Calculated properties

B2 MgY (Pm-3m), started as Pmma by PET-OMat-S (machine-learned potential) → volume per atom 27.4 Å3/atom; vs measured: volume = 27.20 Å³/atom (diffraction)
tetragonal lanthanum manganese aluminum oxide (La2MnAlO6) (P4/mmm) by MACE-MPA-0 (machine-learned potential) → volume per atom 11.7 Å3/atom
CdZnTe2 (P-4m2), -1.6% uniaxial strain along [001] by GGA-PBEsol → volume per atom 30.6 Å3/atom
Al3AsSb2 (P3m1), -1% biaxial strain in the (10-10) plane by revTPSS → volume per atom 26.9 Å3/atom
Mg2Cd2HgS5 (R3m), -2.25% uniaxial strain along [0001] by GGA-PBEsol → volume per atom 23.8 Å3/atom
rhombohedral BiTlSeTe (R3m) by r²SCAN → volume per atom 32.8 Å3/atom
matlockite-type BaFI (P4/nmm) by GGA-PBEsol → volume per atom 27.7 Å3/atom; vs measured: volume = 28.74 Å³/atom (diffraction)
cubic BeSO4 (F-43m) by MACE-MPA-0 (machine-learned potential) → volume per atom 15.0 Å3/atom; vs measured: BeSO4 (I-4): volume = 11.59 Å³/atom (diffraction)
alpha-GeSe by LDA → volume per atom 21.6 Å3/atom; vs measured: volume = 22.57 Å³/atom (diffraction)
rhombohedral rubidium manganese nickel fluoride (Rb4MnNi3F12) (R-3m) by PBE+U → volume per atom 15.6 Å3/atom
α-Ti3C2Si by PET-OMat-S (machine-learned potential) → volume per atom 12.1 Å3/atom; vs measured: volume = 11.89 Å³/atom (diffraction)
Ba3Mn10O17 (R-3m) by PBE+U → volume per atom 13.2 Å3/atom